First-principles data

Q: What does DFT-r2SCAN give for V2GaC in P63/mmc?
A: The modulus of rigidity is 132 GPa and the modulus of elasticity is 321 GPa.

Task: estimate the the study of doping limits (r²SCAN+rVV10, against HSE06's band edges) result for CaCd2Se2S in Cmc21.
Answer: n-type Fermi-level limit below E_C 0.09 eV

Task: estimate the DFT-r2SCAN result for Zr₄₀AlSi₂₄ in No. 6 (no spin).
Answer: volume 19.3 Å³ per atom

Q: What does r²SCAN+rVV10, harmonic give for NaInTe₂ in No. 140?
A: The lowest Γ-point optical phonon frequency (r2SCAN, negative if imaginary) is 49 cm⁻¹, the r2SCAN maximum zone-center phonon frequency without the nonanalytic correction is 194 cm⁻¹, the minimum r2SCAN phonon frequency at cell-doubling zone-boundary points (negative if imaginary) is 26 cm⁻¹, the r²SCAN minimum phonon frequency (negative if imaginary, otherwise set to 0) is 0 cm⁻¹, the highest r2SCAN phonon frequency is 199 cm⁻¹ and the average phonon frequency ⟨ω⟩ calculated with r2SCAN is 96 cm⁻¹.

Q: What does DFT-HSE06 give for Fe(C₂H₂N₉)₂·4H₂O in No. 14?
A: The computed band gap is 3.47 eV.

Q: What does DFT-r2SCAN give for monoclinic Cu2GeS3 in Cc?
A: The volume is 18.3 Å³ per atom.

Task: estimate the DFT-r2SCAN result for the (101̄0) face of ordered ZrSb₀.₅P₀.₅ in No. 194.
Answer: r2SCAN energy change on adsorption of NH₃ without dissociation -1.17 eV

Task: estimate the DFT-r2SCAN result for CaCuN in No. 131.
Answer: net magnetization 0.00 μ_B/atom

Q: What does DFT-r2SCAN give for Ba₂ZrO₃ in No. 71?
A: The compression modulus is 83 GPa.

Task: estimate the DFT-r2SCAN result for the (201) surface of PtBiSb in P213.
Answer: surface energy γ 0.82 J m⁻²

Q: What does r²SCAN+rVV10 give for copper diphosphide in No. 14?
A: The formation energy is -0.17 eV atom⁻¹.
In experiments on it, the formation enthalpy is -29 kcal/mol (298 K).

Q: What does rev-vdW-DF2 give for molybdenum disulfide in No. 187?
A: The volume is 18.0 Å³ per atom.
Measurements on MoS2 (R3m) find a volume of 17.68 Å³/atom (diffraction).

Q: What does DFT-HSE06 give for boron nitride in No. 42?
A: The computed smallest valence-to-conduction band separation at the same k-point is 5.93 eV.
Experimentally, BN (hexagonal (h-BN), P63/mmc) has a smallest direct gap of 6.4 eV (film, 300 K, photocurrent spectroscopy).

Task: estimate the DFT-PBEsol result for the (111) face of Sc₂Co₅GaB₂ in No. 127 (no spin).
Answer: surface energy γ 2.75 J m⁻²

Q: What does DFT-r2SCAN give for the (101̄) face of CaTm₂Se₄ in No. 10?
A: The surface energy γ is 0.53 J m⁻².

Q: What does DFT-r2SCAN give for SrPt₂As₂ in No. 14?
A: The ρ_calc is 10.42 g/cm3, the E_hull (compound itself excluded from the hull) is 63 meV/atom, the cohesive energy is 4.63 eV atom⁻¹ and the total density of states (TDOS) at E_F is 0.56 per eV per atom.

Task: estimate the DFT-r2SCAN result for interstitial Cl in Zr8N7 in C2/m (remark: with one N atom pushed out of its site, with the framework broken).
Answer: Cl–host binding energy for a single guest atom -0.63 eV

Task: estimate the G0W0 with spin-orbit coupling result for Sr3Ga2As4 in C2/c.
Answer: computed band gap 1.60 eV

Task: estimate the the study of adsorption in HSE06+D4 (starting from r²SCAN's structures) result for the (112̄0) face of rhombohedral lanthanum aluminate in No. 167.
Answer: adsorption energy of hydrogen from HSE06 with the D4 dispersion correction 1.026 eV

Q: What does DFT-r2SCAN give for the (011) face of La₄Ge₇ in No. 20?
A: The work function is 3.36 eV.

Q: What does DFT-r2SCAN give for the (001) surface of HfPd5Si in P4/mmm?
A: The work function is 5.15 eV.

Task: estimate the DFT-r2SCAN result for the (112) face of Mo₄FeB₃ in No. 140.
Answer: surface energy γ 3.25 J m⁻²

Q: What does DFT-HSE06 give for chalcopyrite MgSiSb₂?
A: The computed band gap is 1.48 eV.

Task: estimate the DFT-r2SCAN result for a neutral N vacancy (V_{N}) in LiTa₂N₃ in No. 193 (N-rich).
Answer: formation energy 2.98 eV

Q: What does r²SCAN+rVV10 give for Hg₇Cd₄MoTe₈S₄ in No. 1?
A: The modulus of rigidity is 10 GPa and the modulus of elasticity is 27 GPa.

Q: What does DFT-r2SCAN give for Hf2Ni3Si in R-3m?
A: The modulus of rigidity is 98 GPa and the modulus of elasticity is 250 GPa.

Q: What does DFT-r2SCAN give for Rh2CrSn in I4/mmm?
A: The compression modulus is 188 GPa.

Task: estimate the DFT-HSE06 result for a neutral O vacancy (V_{O}) in orthorhombic perovskite zinc metagermanate (O-rich).
Answer: formation energy 4.46 eV

Q: What does DFT-r2SCAN give for the (061) face of Zr₂CuGe₄ in No. 63?
A: The work function is 4.53 eV.

Q: What does DFT-r2SCAN give for Cu₃Pt₃S₈ in No. 166?
A: The formation energy is -0.39 eV atom⁻¹.

Task: estimate the RPBE result for the (101̄2) face of ZrAgZn in No. 194 (remark: on (10−12), next to Ag, Zn and Zr).
Answer: DFT-RPBE energy of side-by-side O₂ dissociation products -7.36 eV

Q: What does r²SCAN+U give for GdCu6O8I in Fm-3m (remark: the magnetic order is undecided)?
A: The net magnetization is 0.19 μ_B/atom.